crystal  symmetry  case  method  remark  volume [Å³ per atom]  expt.
chalcopyrite ZnGeAs2  I-42d  at 0.5 GPa  MACE-MPA-0+D3(BJ) (machine-learned potential)  -  22.4  ZnGeAs2 (I-42d) at ambient pressure: volume = 22.40 Å³/atom (diffraction)
Fe4PtPdNi2 intermetallic  Cmmm, no. 65  pressure: 10 GPa  PBEsol  -  11.6  -
gold bismuth telluride AuBiTe  C2/c, no. 15  (001) biaxial strain, ε = +2.4%  r2SCAN+D3(BJ)-ATM  -  29.9  -
SnGeBi4Te8  Cm, no. 8  uniaxial [010] strain of -1.5%  rev-vdW-DF2  -  33.3  -
Pt2AuCu2Pd3  C2/m  -  SevenNet-l3i5 (machine-learned potential)  -  15.1  -
C2H4FNS  P-1, no. 2  -  HSE06+D3  doubtful: two programs disagree under rev-vdW-DF2  11.6  -
TaTiIr10  Pmmm  +2% biaxial strain in the (001) plane  PBEsol  -  14.6  -
scandium tin oxide Sc3SnO2  P63/mmc, no. 194  -  r2SCAN+D3(BJ)  -  14.5  -
ScAl5As5Se  P1  -  r2SCAN  -  18.8  -
TaNb2CN2  P-3m1, no. 164  -  PBEsol  -  10.7  -
C18H14O2Se2  P-1, no. 2  pressure: 1 GPa  BEEF-vdW  -  11.1  -
MgCu2ZnO4  Pmm2  -  r2SCAN+D3(BJ)  -  10.6  -